Task: estimate the PET-OMat-S (machine-learned potential) result for CaGe₂ (space group Cmmm).
Answer: volume 24 Å³ per atom

Task: estimate the PET-OMat-S (machine-learned potential) result for LiFeAs (space group P4/nmm) (+1.5% uniaxial strain along [001]).
Answer: volume 15 Å³ per atom
Measurements on unstrained LiFeAs (P4/nmm) find a volume of 14.94 Å³/atom (100 K, diffraction).